First-principles data

1. NbRe2 [I4/mmm]: GGA-PBEsol theoretical density 16.60 g/cm3, average nearest-neighbour interatomic distance 2.721 Å, cell length a 3.150 Å, c-axis lattice parameter 9.387 Å, mean bond length between the Re site and its 8 nearest neighbours 2.722 Å
2. Ag3Al [#221]: GGA-PBEsol theoretical density 8.981 g/cm3, average nearest-neighbour interatomic distance 2.841 Å, cell length a 4.017 Å, average distance between Al and its 12 nearest neighbours 2.841 Å, average distance between Ag and its 12 nearest neighbours 2.841 Å; vs observed: Ag3Al (Mn type (cP20), P4332): density = 8.7 g/cm³
3. Pb3SnTe4 [#221]: GGA-PBEsol theoretical density 7.905 g/cm3, average nearest-neighbour interatomic distance 3.202 Å, cell length a 6.405 Å, average distance between Pb and its 6 nearest neighbours 3.202 Å, average distance between Sn and its 6 nearest neighbours 3.202 Å
4. Ca3PCl3 [#221], (001) in-plane biaxial strain of -3%: GGA-PBEsol theoretical density 2.533 g/cm3, average nearest-neighbour interatomic distance 2.728 Å, min. P–1NN distance 2.728 Å, d_max from P to its first coordination shell 2.835 Å, (001) out-of-plane strain 0.803 %
5. Co2YGe2 [#139]: GGA-PBEsol theoretical density 7.664 g/cm3, average nearest-neighbour interatomic distance 2.451 Å, cell length a 3.903 Å, c-axis lattice parameter 10.01 Å, mean bond length between the Ge site and its 4 nearest neighbours 2.304 Å; vs observed: a = 3.97, c = 10.06 Å (ThCr2Si2-type tetragonal, 300 K, powder x-ray diffraction)
6. burnt lime (CaO), (001) in-plane biaxial strain of +2.4%: GGA-PBEsol theoretical density 3.299 g/cm3, average nearest-neighbour interatomic distance 2.360 Å, min. O–1NN distance 2.360 Å, d_max from O to its first coordination shell 2.445 Å, (001) out-of-plane strain -1.164 %; vs observed: unstrained CaO (cubic, Fm-3m): density = 3300 kg/m³ (293 K)
7. copper dialuminide (CuAl2) [#164]: GGA-PBEsol theoretical density 4.536 g/cm3, average nearest-neighbour interatomic distance 2.547 Å, cell length a 2.832 Å, c-axis lattice parameter 6.193 Å, mean bond length between the Cu site and its 6 nearest neighbours 2.547 Å; vs observed: CuAl2 (θ, tetragonal, I4/mcm): density = 4.34 g/cm³
8. Ti2CuAl [P4/mmm]: GGA-PBEsol theoretical density 5.281 g/cm3, average nearest-neighbour interatomic distance 2.695 Å, cell length a 3.812 Å, c-axis lattice parameter 4.031 Å, mean bond length between the Ti site and its 12 nearest neighbours 2.748 Å
9. zinc monoselenide (ZnSe), uniaxially strained by -1% along [001]: GGA-PBEsol theoretical density 5.363 g/cm3, average nearest-neighbour interatomic distance 2.439 Å, min. Zn–1NN distance 2.439 Å, d_max from Zn to its first coordination shell 2.439 Å, mean lateral strain ε_lat 0.378 %; vs observed: unstrained ZnSe (F-43m): density = 5.27 g/cm³ (Irtran 4)
10. Cd3ZnS4 [#215]: GGA-PBEsol theoretical density 4.731 g/cm3, average nearest-neighbour interatomic distance 2.408 Å, cell length a 5.712 Å, average distance between Zn and its 4 nearest neighbours 2.341 Å, average distance between Cd and its 4 nearest neighbours 2.520 Å
11. GaB3As4 [#215]: GGA-PBEsol theoretical density 5.279 g/cm3, average nearest-neighbour interatomic distance 2.152 Å, cell length a 5.019 Å, average distance between Ga and its 4 nearest neighbours 2.323 Å, average distance between B and its 4 nearest neighbours 2.128 Å
12. antifluorite Rb2Se [Fm-3m]: GGA-PBEsol theoretical density 3.295 g/cm3, average nearest-neighbour interatomic distance 3.446 Å, cell length a 7.957 Å, mean bond length between the Rb site and its 4 nearest neighbours 3.446 Å; vs observed: density = 3.22 g/cm³ (cubic, 298 K), a = 8.01 Å (cubic)
13. NiMgP [#216]: GGA-PBEsol theoretical density 4.434 g/cm3, average nearest-neighbour interatomic distance 2.402 Å, cell length a 5.548 Å, mean bond length between the P site and its 4 nearest neighbours 2.402 Å
14. Al2PSb [#160]: GGA-PBEsol theoretical density 3.482 g/cm3, average nearest-neighbour interatomic distance 2.466 Å, cell length a 4.107 Å, c-axis lattice parameter 40.48 Å, mean bond length between the Sb site and its 4 nearest neighbours 2.605 Å
15. Bi3Mg6As [#8]: GGA-PBEsol theoretical density 5.434 g/cm3, average nearest-neighbour interatomic distance 2.814 Å, cell length a 16.29 Å, b lattice parameter 4.589 Å, c-axis lattice parameter 7.852 Å, lattice angle β of the conventional cell 118.0 °
16. RbS2 [#139]: GGA-PBEsol theoretical density 2.847 g/cm3, average nearest-neighbour interatomic distance 2.392 Å, cell length a 4.572 Å, c-axis lattice parameter 8.346 Å, mean radius of the first coordination shell around the sulfur site 2.001 Å
17. Mg3ZnO4 [Cm]: GGA-PBEsol theoretical density 3.543 g/cm3, average nearest-neighbour interatomic distance 1.970 Å, cell length a 11.66 Å, b lattice parameter 3.283 Å, c-axis lattice parameter 5.663 Å, lattice angle β of the conventional cell 119.0 °
18. L21 AlRu2Ti: GGA-PBEsol theoretical density 8.409 g/cm3, average nearest-neighbour interatomic distance 2.609 Å, cell length a 6.026 Å, mean bond length between the Ru site and its 8 nearest neighbours 2.609 Å
19. PtCu2W [#123]: GGA-PBEsol (remark: doubtful) theoretical density 15.51 g/cm3
20. CuRu3Al2 [P-3m1]: GGA-PBEsol theoretical density 8.994 g/cm3, average nearest-neighbour interatomic distance 2.542 Å, cell length a 4.189 Å, c-axis lattice parameter 5.110 Å, mean bond length between the Cu site and its 8 nearest neighbours 2.553 Å
21. B1 scandium monoarsenide: GGA-PBEsol theoretical density 5.008 g/cm3, average nearest-neighbour interatomic distance 2.709 Å, cell length a 5.417 Å, mean bond length between the As site and its 6 nearest neighbours 2.709 Å; vs observed: a = 5.487 Å (NaCl type)
22. sodium yttrium oxide (NaYO2) [#166]: GGA-PBEsol theoretical density 4.361 g/cm3, average nearest-neighbour interatomic distance 2.337 Å, cell length a 3.388 Å, c-axis lattice parameter 16.53 Å, mean bond length between the O site and its 6 nearest neighbours 2.399 Å; vs observed: a = 3.405, c = 16.601 Å (powder XRD)
23. SrZn5 [P6/mmm]: GGA-PBEsol theoretical density 6.463 g/cm3, average nearest-neighbour interatomic distance 2.698 Å, cell length a 5.424 Å, c-axis lattice parameter 4.180 Å, mean radius of the first coordination shell around the zinc site 2.645 Å; vs observed: a = 5.549, c = 4.283 Å (D2d)
24. CuIn2 [#164]: r2SCAN meta-GGA theoretical density 7.899 g/cm3, average nearest-neighbour interatomic distance 2.712 Å, cell length a 3.337 Å, c-axis lattice parameter 6.391 Å, mean bond length between the In site and its 12 nearest neighbours 3.150 Å